Task: estimate the r²SCAN result for BaGe2 in Pnma, no. 62.
Answer: band gap pressure coefficient -70.6 meV/GPa, calculated change in band gap per unit volumetric strain 2.23 eV, calculated volume deformation potential of the minimum direct band gap 1.71 eV and modulus of hydrostatic compression 31.5 GPa

Q: What does r2SCAN+rVV10 give for stibioclaudetite (SbAsO3) in P21/c?
A: The band gap pressure coefficient is -94.5 meV/GPa, the calculated change in band gap per unit volumetric strain is 2.30 eV, the calculated volume deformation potential of the minimum direct band gap is 2.31 eV and the modulus of hydrostatic compression is 24.3 GPa.

Task: estimate the r²SCAN result for Sr3CuRhO6 in C2/c.
Answer: band gap pressure coefficient -0.8 meV/GPa, calculated change in band gap per unit volumetric strain 0.08 eV, calculated volume deformation potential of the minimum direct band gap 0.35 eV, logarithmic volume derivative of the magnetic moment 0.42 and modulus of hydrostatic compression 109 GPa

Q: What does r²SCAN give for La2O2(CN2) in P-3m1, no. 164?
A: The band gap pressure coefficient is 41.6 meV/GPa, the calculated change in band gap per unit volumetric strain is -4.36 eV and the modulus of hydrostatic compression is 105 GPa.

Q: What does r²SCAN give for monoclinic Li2SnO3 in C2/c, no. 15?
A: The band gap pressure coefficient is 47.2 meV/GPa, the calculated change in band gap per unit volumetric strain is -4.55 eV, the calculated volume deformation potential of the minimum direct band gap is -4.55 eV and the modulus of hydrostatic compression is 96.4 GPa.

Q: What does r²SCAN give for SrMoO3(SeO3) in P-1, no. 2?
A: The band gap pressure coefficient is -6.5 meV/GPa, the calculated change in band gap per unit volumetric strain is 0.33 eV, the calculated volume deformation potential of the minimum direct band gap is 0.60 eV and the modulus of hydrostatic compression is 51.8 GPa.

Q: What does r2SCAN+rVV10 give for Mn3Sb4(N2H4)2(OH)2S8 in P-1?
A: The band gap pressure coefficient is -158 meV/GPa, the calculated change in band gap per unit volumetric strain is 4.59 eV, the calculated volume deformation potential of the minimum direct band gap is 4.28 eV, the logarithmic volume derivative of the magnetic moment is 0.04 and the modulus of hydrostatic compression is 29.0 GPa.

Task: estimate the r²SCAN result for PbTiO3 in Imma.
Answer: band gap pressure coefficient -9.8 meV/GPa, calculated change in band gap per unit volumetric strain 1.88 eV, calculated volume deformation potential of the minimum direct band gap 1.95 eV and modulus of hydrostatic compression 192 GPa
Experiment gives PbTiO3 (tetragonal perovskite, P4mm) a bulk modulus of 88 GPa (single crystal, Brillouin light scattering).

Task: estimate the r2SCAN+U result for Sr4Mn3O10 in Cmce, no. 64.
Answer: band gap pressure coefficient 7.0 meV/GPa, calculated change in band gap per unit volumetric strain -0.80 eV, calculated volume deformation potential of the minimum direct band gap -0.85 eV, logarithmic volume derivative of the magnetic moment 0.31 and modulus of hydrostatic compression 115 GPa

Task: estimate the r2SCAN+rVV10 result for BaZnTiSe4 in P4/nbm, no. 125.
Answer: band gap pressure coefficient -37.3 meV/GPa, calculated change in band gap per unit volumetric strain 1.17 eV, calculated volume deformation potential of the minimum direct band gap 2.20 eV and modulus of hydrostatic compression 31.4 GPa

Q: What does r2SCAN+rVV10 give for BaS3 in Aea2, no. 41?
A: The band gap pressure coefficient is -27.8 meV/GPa, the calculated change in band gap per unit volumetric strain is 0.86 eV, the calculated volume deformation potential of the minimum direct band gap is 0.86 eV and the modulus of hydrostatic compression is 30.8 GPa.

Task: estimate the r²SCAN result for BaGeN2 in Cmce.
Answer: band gap pressure coefficient 50.0 meV/GPa, calculated change in band gap per unit volumetric strain -4.66 eV, calculated volume deformation potential of the minimum direct band gap -4.66 eV and modulus of hydrostatic compression 93.3 GPa

Q: What does r²SCAN give for La4Cu6MgS10 in P-1?
A: The band gap pressure coefficient is 1.0 meV/GPa, the calculated change in band gap per unit volumetric strain is -0.08 eV, the calculated volume deformation potential of the minimum direct band gap is -0.66 eV and the modulus of hydrostatic compression is 78.1 GPa.

Task: estimate the r2SCAN+rVV10 result for C30H30N2O16Y2 in P-1, no. 2.
Answer: band gap pressure coefficient -116 meV/GPa, calculated change in band gap per unit volumetric strain 1.80 eV, calculated volume deformation potential of the minimum direct band gap 1.54 eV and modulus of hydrostatic compression 15.5 GPa

Q: What does r2SCAN+rVV10 give for MgSe in R-3m, no. 166?
A: The band gap pressure coefficient is -200 meV/GPa, the calculated change in band gap per unit volumetric strain is 2.89 eV, the calculated volume deformation potential of the minimum direct band gap is 3.26 eV and the modulus of hydrostatic compression is 14.4 GPa.
As measured, MgSe (Fm-3m) has a bulk modulus of 62.8 GPa (powder, energy-dispersive X-ray diffraction under pressure).

Task: estimate the r2SCAN+U result for Sr3CaMn2Ti2O12 in Cmm2.
Answer: band gap pressure coefficient 25.8 meV/GPa, calculated change in band gap per unit volumetric strain -4.85 eV, logarithmic volume derivative of the magnetic moment 0.43 and modulus of hydrostatic compression 188 GPa